Computed values

Q: What does DFT (PBE) give for fluorite-type cobalt disilicide [#225]?
A: The atomic volume is 12.8 A^3/atom.
As measured, it has a volume of 12.87 Å³/atom (diffraction).

Task: estimate the DFT (PBE) result for Al3GaSb4 [P-43m].
Answer: atomic volume 30.0 A^3/atom

Task: estimate the r2SCAN+rVV10 result for As2In6P3Sb [#157].
Answer: atomic volume 27.7 A^3/atom

Q: What does DFT (PBEsol) give for Cu2LaSi2 [#139]?
A: The atomic volume is 16.6 A^3/atom.

Task: estimate the DFT (PBEsol) result for Al5As6In [#25].
Answer: atomic volume 23.6 A^3/atom

Task: estimate the DFT (PBEsol) result for wurtzite magnesium oxide [#186].
Answer: atomic volume 11.8 A^3/atom
When MgO (Fm-3m) is measured, the volume is 9.34 Å³/atom (296 K, diffraction).

Q: What does PET-OMat-S (machine-learned potential) give for GaH3 [Fd-3m]?
A: The atomic volume is 12.7 A^3/atom.

Task: estimate the DFT (PBEsol) result for spinel cadmium indate [#227].
Answer: atomic volume 14.1 A^3/atom
In the lab, it shows a volume of 13.75 Å³/atom (diffraction).